RhSn2 in I4/mcm by BLYP -> unit-cell edge length a 6.630 angstrom, unit-cell parameter c 5.940 angstrom [lab value: a = 6.411, c = 5.654 Å (CuAl2 type)]
YAB (YAl3(BO3)4) in R32 by MS2 -> unit-cell edge length a 9.276 angstrom, unit-cell parameter c 7.216 angstrom [lab value: a = 9.286, c = 7.231 Å (huntite-type trigonal, single crystal, 296 K, hexagonal setting, single-crystal X-ray diffraction)]
argyrodite-type Ag7AsS6 by r2SCAN+rVV10 -> unit-cell edge length a 10.419 angstrom [lab value: a = 10.475 Å (diffraction)]
Tl2O in R-3m, #166 by r2SCAN+D3 -> unit-cell edge length a 3.517 angstrom, unit-cell parameter c 38.538 angstrom [lab value: a = 3.516, c = 37.84 Å (anti-CdI2 polytype, rhombohedral)]
MgTa2O6 in P42/mnm, #136 by PBE0 -> unit-cell edge length a 4.722 angstrom, unit-cell parameter c 9.187 angstrom [lab value: a = 4.71, c = 9.2 Å (tetragonal, FeTa2O6 type)]
half-Heusler ZrCoSb by OFR2 -> unit-cell edge length a 6.043 angstrom [lab value: a = 6.068 Å (MgAgAs type (half-Heusler))]
AlTi4N3 MAX phase by LAK -> unit-cell edge length a 2.999 angstrom, unit-cell parameter c 23.572 angstrom [lab value: a = 2.991, c = 23.396 Å (diffraction)]
half-Heusler ErPdBi by optB86b-vdW -> unit-cell edge length a 6.630 angstrom [lab value: a = 6.595 Å (300 K, powder X-ray diffraction)]
LiCrGe2O6 pyroxene by LAK -> unit-cell edge length a 9.593 angstrom, b lattice parameter 8.833 angstrom, unit-cell parameter c 5.405 angstrom, lattice parameter β 103.00 degrees [lab value: a = 9.792, b = 8.715, c = 5.335 Å (monoclinic pyroxene, low-temperature, 2 K, neutron powder diffraction, on the paper's own axes)]
beta-NaFeO2-type LiInS2 by PBE -> unit-cell edge length a 6.986 angstrom, b lattice parameter 8.152 angstrom, unit-cell parameter c 6.580 angstrom [lab value: a = 6.874, b = 8.033, c = 6.462 Å (orthorhombic wurtzite-type (beta-NaFeO2 type), Pna21 setting, X-ray diffraction, on the paper's own axes)]
AlB2-type LuB2 by PBEsol -> unit-cell edge length a 3.213 angstrom, unit-cell parameter c 3.661 angstrom [lab value: a = 3.246, c = 3.704 Å (hexagonal)]
cubic BaF2 in Fm-3m, #225 by LDA -> unit-cell edge length a 6.045 angstrom [lab value: a = 6.19 Å]
Ti5Si3 in P63/mcm by r2SCAN0 -> unit-cell edge length a 7.397 angstrom, unit-cell parameter c 5.101 angstrom [lab value: a = 7.444 Å (hexagonal)]
Zn2GeO4 in R-3 by r2SCAN+rVV10 -> unit-cell edge length a 14.199 angstrom, unit-cell parameter c 9.493 angstrom [lab value: a = 14.19, c = 9.46 Å (R-3)]
Tl2Ba2CaCu2O8 in I4/mmm, #139 by BEEF-vdW -> unit-cell edge length a 3.915 angstrom, unit-cell parameter c 30.445 angstrom [lab value: a = 3.85, c = 29.31 Å (2212)]
tetragonal FeTe by PBEsol -> unit-cell edge length a 3.584 angstrom, unit-cell parameter c 6.374 angstrom [lab value: a = 3.827, c = 6.293 Å (295 K, powder X-ray diffraction)]